| formula | space group | case | functional | remark | result | experiment |
|---|---|---|---|---|---|---|
| wakefieldite (O$_{4}$VY) | - | - | r²SCANh | - | computed band-gap energy 4.3 eV | band gap 3.7 eV (host lattice of activated phosphor) |
| rock-salt PbSe | Fm-3m | at the r2SCAN+rVV10 geometry | HLE17 | - | computed band-gap energy 1.1 eV | band gap 0.18 eV (rocksalt, 82 K, optical absorption) |
| B$_{3}$CsO$_{5}$ | P2$_{1}$2$_{1}$2$_{1}$ | - | MS2 | - | a 6.044 Å; unit-cell parameter b 8.463 Å; c-axis lattice parameter 9.678 Å | a = 6.213, b = 8.521, c = 9.17 Å (diffraction, on the paper's own axes) |
| alpha-Ta2C | P-3m1 | - | DFT (r2SCAN) | - | a 3.109 Å; c-axis lattice parameter 4.941 Å | a = 3.103, c = 4.938 Å (experimental value quoted from Bowman) |
| zabuyelite (CLi$_{2}$O$_{3}$) | - | at the r2SCAN+D4 geometry | DFT (r2SCAN) | of the electrons alone, at long wavelengths | refractive index 1.53; optical birefringence 0.141 | refractive index 1.43 (monoclinic, at 589 nm, lower of two listed values) |
| orthorhombic Ni$_{2}$Si | - | - | DFT (r2SCAN) | - | bulk elastic modulus 215 GPa | bulk modulus 147 GPa (orthorhombic Pbnm, x-ray diffraction) |
| BaSn$_{5}$ | P6/mmm | - | DFT (r2SCAN) | - | ΔH$_{f}$ -0.3 eV/atom | - |
| Na$_{2}$O$_{2}$ | P-62m | - | r²SCAN+D3 | - | V/N 12 Å3/atom | volume 12.48 Å³/atom (diffraction) |
| antifluorite K2Se | Fm-3m | - | DFT (PBE) | - | computed smallest valence-to-conduction band separation at the same k-point 2.21 eV | - |
| EuWO4 | I41/a | - | hybrid DFT (HSE06) | - | computed band-gap energy 2.2 eV | - |
| NaCl-type LaSe | - | - | DFT (r2SCAN) | - | V/N 28 Å3/atom | volume 27.60 Å³/atom (diffraction) |
| rock-salt ZrC | Fm-3m | - | BLYP | - | a 4.761 Å | a = 4.695 Å (NaCl (B1) type) |
| zinc-blende HgTe | - | - | BEEF-vdW | - | V/N 38 Å3/atom | volume 33.50 Å³/atom (diffraction) |
| Ce3Pd3Bi4 | I-43d | - | DFT (PBE) | - | m$_{spin}$(Ce) 0.39 μB | - |
| matlockite-type ClFSr | P4/nmm | - | rev-vdW-DF2 | - | a 4.115 Å; c-axis lattice parameter 6.968 Å | a = 4.126 Å (PbFCl type) |
| AuCu3-type Pd$_{3}$Y | - | - | RPBE | - | ΔH$_{f}$ -0.8 eV/atom | formation enthalpy -316 kJ/mol (direct synthesis calorimetry) |